{"compound": "Si2 Th3", "space_group": "P4/mbm", "method": "PBE0", "magnetic moment per atom [Bohr magnetons per atom]": 0.00}
{"compound": "FeGe2", "space_group": "I4/mcm", "method": "LDA", "remark": "in its own antiferromagnetic order", "magnetic moment per atom [Bohr magnetons per atom]": 0.00}
{"compound": "hexagonal Mn5Si3", "method": "GGA-PBE", "magnetic moment per atom [Bohr magnetons per atom]": 0.19}
{"compound": "Cr1 Ge2 Li1 O6", "space_group": "P21/c", "method": "MS2", "magnetic moment per atom [Bohr magnetons per atom]": 0.30}
{"compound": "cementite (iron carbide)", "space_group": "Pnma", "method": "r²SCAN+D4", "magnetic moment per atom [Bohr magnetons per atom]": 1.73, "lab value": "saturation moment per atom = 1.2 μB (cementite, 291 K, average per Fe atom at 18 C)"}
{"compound": "diiron arsenide", "space_group": "P4/nmm", "method": "LAK", "remark": "in its own antiferromagnetic order", "magnetic moment per atom [Bohr magnetons per atom]": 0.00}
{"compound": "WCl4", "space_group": "C2/m", "method": "r²SCAN+rVV10", "magnetic moment per atom [Bohr magnetons per atom]": 0.00}
{"compound": "C15 TaCo2", "method": "revPBE+D3", "magnetic moment per atom [Bohr magnetons per atom]": 0.20}
{"compound": "Eu1 Ge3 Ir1", "space_group": "I4mm", "method": "BEEF-vdW", "remark": "in its own antiferromagnetic order", "magnetic moment per atom [Bohr magnetons per atom]": 0.00, "lab value": "saturation moment per atom = 1.4 μB (single crystal, in a saturating field, high-field magnetization)"}
{"compound": "cubic perovskite potassium cobalt trifluoride", "method": "MS2", "remark": "in its own antiferromagnetic order", "magnetic moment per atom [Bohr magnetons per atom]": 0.00}
{"compound": "orthorhombic CuFe2S3", "method": "PBE0", "remark": "in its own antiferromagnetic order", "magnetic moment per atom [Bohr magnetons per atom]": 0.00}
{"compound": "bcc niobium metal", "method": "PBE0", "magnetic moment per atom [Bohr magnetons per atom]": 0.00}
{"compound": "corundum-type chromic oxide", "method": "vdW-DF-cx", "remark": "in its own antiferromagnetic order", "magnetic moment per atom [Bohr magnetons per atom]": 0.00}
{"compound": "CdI2-type VCl2", "space_group": "P-3m1", "method": "HSEsol", "remark": "in its own antiferromagnetic order", "magnetic moment per atom [Bohr magnetons per atom]": 0.00}
{"compound": "Ru2VSi", "space_group": "Fm-3m", "method": "BLYP", "remark": "in its own antiferromagnetic order", "magnetic moment per atom [Bohr magnetons per atom]": 0.00}
{"compound": "Tl2212", "space_group": "I4/mmm", "method": "HSEsol", "remark": "in its own antiferromagnetic order", "magnetic moment per atom [Bohr magnetons per atom]": 0.00}
{"compound": "layered LiVO2", "space_group": "R-3m", "method": "r²SCAN+D4", "remark": "in its own antiferromagnetic order", "magnetic moment per atom [Bohr magnetons per atom]": 0.00}
{"compound": "nickel orthoborate", "space_group": "Pnnm", "method": "revPBE", "remark": "in its own antiferromagnetic order", "magnetic moment per atom [Bohr magnetons per atom]": 0.00}
{"compound": "CdCl2-type nickel diiodide", "method": "HSE06+D3", "remark": "in its own antiferromagnetic order", "magnetic moment per atom [Bohr magnetons per atom]": 0.00}
{"compound": "half-Heusler titanium cobalt antimonide", "method": "optB88-vdW", "magnetic moment per atom [Bohr magnetons per atom]": 0.00}
{"compound": "C14 HfMn2", "space_group": "P63/mmc", "method": "r²SCAN", "remark": "in a magnetic state that probably isn't this functional's lowest, since another run in it finds one of lower formation energy", "magnetic moment per atom [Bohr magnetons per atom]": 0.39}
{"compound": "Ca3Fe2Si3O12 garnet", "method": "B3LYP", "remark": "in its own antiferromagnetic order", "magnetic moment per atom [Bohr magnetons per atom]": 0.00}
{"compound": "CoSb2O6", "space_group": "P42/mnm", "method": "r²SCAN", "remark": "in its own antiferromagnetic order", "magnetic moment per atom [Bohr magnetons per atom]": 0.00}
{"compound": "TiRh", "space_group": "P4/mmm", "method": "OFR2", "magnetic moment per atom [Bohr magnetons per atom]": 0.00}